| compound | symmetry | theory | result | lab value |
|---|---|---|---|---|
| Be₂SiO₄ | R3̄ | PBE | static relative permittivity 6.3 | static permittivity = 6.22 |
| B2 ScIr | Pm3̄m | vdW-DF3-opt2 | V/N 16.4 Å3/atom | volume = 16.48 Å³/atom (diffraction) |
| LiH | Fm-3m | PET-MAD, harmonic, on a structure that the potential relaxed and DFT didn't | zone-center TO phonon frequency 605 cm⁻¹ | zone-centre TO phonon = 590 cm⁻¹ (NaCl type, infrared reflectivity oscillator fit) |
| zirconium germanide Zr₅Ge₃ | P6₃/mcm | rVV10 | lattice parameter a 8.142 Å; c lattice constant 5.659 Å | a = 8.01 Å (D8_8) |
| mullite-type Bi₂Fe₄O₉ | - | HSEsol | calculated direct band gap 3.50 eV | Bi2Fe4O9 (Pbam): smallest direct gap = 2.8 eV (film, optical) |
| Ca₁₀Ge₁₆B₆O₅₁ | Pba2 | r2SCAN+rVV10 | enthalpy of formation -2.49 eV per atom | - |
| BaFeSi₄O₁₀ | P4/ncc | LDA | modulus of elasticity in shear (isotropic) 27.0 GPa; isotropic Young's modulus 73.9 GPa; Poisson's ratio (polycrystalline average) 0.369; C11 156 GPa; C12 104 GPa; C13 69.3 GPa | - |
| K3YF6 | P21/c | LAK | enthalpy of formation -3.66 eV per atom | - |
| hexagonal FeGe | P6/mmm | LDA | enthalpy of formation -0.16 eV per atom | - |
| chalcopyrite CuGaS₂ | I4̄2d | PBE | lattice parameter a 5.370 Å; c lattice constant 10.638 Å | a = 5.36, c = 10.49 Å (chalcopyrite, 298 K) |
| alpha-Cs3Sb2Cl9 | P321 | PBEsol | V/N 32.7 Å3/atom | volume = 33.68 Å³/atom (diffraction) |
| MgCu2 | Fd-3m | r²SCAN | cohesive energy 3.30 eV per atom | - |